{"formula": "RuNiAl2", "case": "(110)-oriented film, thickness of about 10 Å, with substitution of the outermost Al by Ge", "xc": "DFT-PBEsol", "vacuum work function [eV]": 4.77}
{"formula": "rhombohedral cadmium chloride (CdCl2)", "sg": "R-3m", "case": "two-dimensional (2D) nanosheet, 1L nanosheet", "xc": "DFT (LDA)", "computed minimum direct band gap [eV]": 3.674, "experimental value": "bulk CdCl2 (R-3m): band gap 6.4 eV (single crystal, near-normal-incidence reflectance)"}
{"formula": "monoclinic Pt3Zn2Ni", "sg": "C2/m", "xc": "DFT-PBE", "ρ [g/cm^3]": 15.10, "mean NN distance [Å]": 2.652, "lattice constant a [Å]": 8.175, "unit cell dimension b [Å]": 3.972, "c-axis length [Å]": 5.376, "β (conventional cell) [degrees]": 102.6}
{"formula": "Ga3P2As", "sg": "Cm", "case": "neutral Ga-on-As antisite (site 2 of 2), 36-atom cell, from the pure elements", "xc": "DFT-r2SCAN", "remark": "doubtful", "ΔEf [eV]": 2.34}
{"formula": "(110) c-boron arsenide surface", "case": "13.5 Å thick film", "xc": "PBE+D3(BJ)", "computed minimum direct band gap [eV]": 1.546, "experimental value": "bulk BAs (zinc blende, F-43m): smallest direct gap 4.12 eV (300 K, spectroscopic ellipsometry)"}
{"formula": "(11-20) rhombohedral InGaAsSb surface", "sg": "R3m", "case": "4.4 Å thick film", "xc": "DFT-PBE", "computed minimum direct band gap [eV]": 1.500}
{"formula": "(010) orthorhombic Zr4CN surface", "sg": "Cmmm", "case": "11.5 Å thick film", "xc": "DFT-PBEsol", "surface energy σ [J/m²]": 2.10}
{"formula": "tetragonal Cu2TlTe2", "sg": "I4/mmm", "case": "Ni replacing Cu, 10% Ni substitution", "xc": "DFT-PBE", "density of states N(E) averaged over approximately EF ± 0.4 eV [states/eV per atom]": 0.369}
{"formula": "delafossite PdCoO2", "sg": "R-3m", "case": "(10-10) surface, 6.6 Å film", "xc": "DFT-PBEsol", "vacuum work function [eV]": 5.11, "experimental value": "PdCoO2 (R-3m): work function 7.8 eV (single crystal, (0001) face, scanning tunnelling microscopy)"}
{"formula": "(010) monoclinic Cd4S2SeTe surface", "sg": "Cm", "case": "8.6 Å thick film", "xc": "DFT-r2SCAN", "mean NN distance [Å]": 2.554, "separation of the film's two opposite outermost atomic planes [Å]": 7.612, "smallest interatomic separation [Å]": 2.454}
{"formula": "(100) tetragonal WTiO4 surface", "sg": "I-4m2", "case": "5.9 Å thick film", "xc": "DFT-PBE", "mean NN distance [Å]": 1.872, "separation of the film's two opposite outermost atomic planes [Å]": 5.955, "smallest interatomic separation [Å]": 1.718}
{"formula": "(100) orthorhombic ruthenium diboride surface", "case": "4.3 Å thick film", "xc": "DFT (LDA)", "vacuum work function [eV]": 5.25}
{"formula": "rhombohedral sodium bismuth sulfide (NaBiS2)", "sg": "R-3m", "case": "(11-20) slab, 8.1 Å thick film", "xc": "DFT-PBEsol", "mean NN distance [Å]": 2.621, "separation of the film's two opposite outermost atomic planes [Å]": 5.946, "smallest interatomic separation [Å]": 2.561}
{"formula": "triclinic Ag2AlInCl8", "sg": "P-1", "xc": "DFT-r2SCAN", "remark": "doubtful: it includes the strain energy of another functional's geometry", "ΔE_mix vs. C2/m AgAlCl4 and C2/m AgInCl4 [meV per atom]": 1.487}
{"formula": "tetragonal MgGa2GeN4", "sg": "I-4", "case": "neutral Ge-site vacancy, 40-atom supercell", "xc": "HSE06@PBE", "computed occupied-unoccupied gap [eV]": 1.445, "net spin magnetic moment per cell [Bohr magnetons]": 4, "max. atomic spin moment ms [Bohr magnetons]": 0.284}
{"formula": "monoclinic ZrTiSn2S8", "sg": "C2/m", "case": "neutral Sn-site vacancy, 24-atom supercell, referenced to the pure elements", "xc": "DFT-PBEsol", "ΔEf [eV]": 2.35}
{"formula": "3R-MoSSe", "sg": "R3m", "case": "two-dimensional (2D) nanosheet, 1L nanosheet", "xc": "DFT-r2SCAN", "remark": "doubtful", "E_vac − E_CBM [eV]": 4.46}
{"formula": "pyrite-type palladium diselenide", "case": "Bi replacing Se, 6.25% Bi substitution", "xc": "DFT (LDA)", "density of states N(E) averaged over approximately EF ± 0.4 eV [states/eV per atom]": 0.551}
{"formula": "cubic Laves phase TiCo2", "xc": "DFT-r2SCAN", "density of states N(E) averaged over approximately EF ± 0.4 eV [states/eV per atom]": 1.321}
{"formula": "Sn4S5Se3", "sg": "R3m", "case": "neutral Se-on-S antisite (site 2 of 3), 24-atom cell, from the pure elements", "xc": "DFT (LDA)", "remark": "doubtful", "ΔEf [eV]": 0.35}
{"formula": "CdI2-type hafnium diselenide", "xc": "DFT-PBE", "computed minimum direct band gap [eV]": 1.321, "experimental value": "smallest direct gap 2.02 eV (1T, reflectivity)"}
{"formula": "trigonal Si3CGe2", "sg": "P3m1", "case": "neutral Si-site vacancy (next to 1 C), 24-atom supercell", "xc": "DFT-r2SCAN", "density of states N(E) averaged over approximately EF ± 0.4 eV [states/eV per atom]": 0.214}
{"formula": "AlGaB2P4", "sg": "P-42m", "xc": "PET-OMAD-S+D3(BJ) (machine-learned potential)", "remark": "doubtful: the cell and its end members may not have kept one structure", "ΔE_mix vs. P-43m AlGa3P4 and P-43m AlB3P4 [meV per atom]": 54.48}
{"formula": "L12 TiZn3", "sg": "Pm-3m", "case": "(111) surface, 8.9 Å film", "xc": "DFT-PBE", "remark": "doubtful: it includes the strain energy of another functional's geometry", "surface energy σ [J/m²]": 1.35}
{"formula": "cubic MoZn7", "sg": "Fm-3m", "case": "Al replacing Zn (next to 12 Zn), 1 of 28 replaced", "xc": "DFT-PBE", "density of states N(E) averaged over approximately EF ± 0.4 eV [states/eV per atom]": 0.274}
{"formula": "Zn2SeTe", "sg": "Pmn21", "xc": "DFT-PBE", "me* [m₀]": 0.09}
{"formula": "tetragonal InPS4", "sg": "I-4", "case": "Sn replacing P, 1 of 5 replaced", "xc": "r2SCAN+D3(BJ)-ATM", "substitutional energy [eV]": 1.47}
{"formula": "cubic Zr3Tl", "sg": "Pm-3n", "case": "Au replacing Tl, 1 of 8 replaced", "xc": "DFT-PBEsol", "lattice constant a [Å]": 5.566, "average distance from the dopant site to its 12 nearest neighbors [Å]": 3.058, "atomic volume change ΔΩ/Ω0 [%]": -0.984}
{"formula": "WRuO4", "case": "(100)-oriented film, approximately 10 Å in thickness, {110}-oriented with respect to the parent tetragonal axes", "xc": "DFT (LDA)", "density of states N(E) averaged over approximately EF ± 0.2 eV [states/eV per atom]": 0.656}
{"formula": "(100) tetragonal Pt3In5Ga surface", "sg": "I-4m2", "case": "9.1 Å thick film", "xc": "DFT-PBE", "surface energy σ [J/m²]": 0.77}
{"formula": "Bi3SbSeTe5", "sg": "Cm", "xc": "DFT-PBE", "me* [m₀]": 0.13}
{"formula": "hexagonal ZrSeTe", "sg": "P-6m2", "xc": "rev-vdW-DF2", "density of states N(E) averaged over approximately EF ± 0.4 eV [states/eV per atom]": 0.540}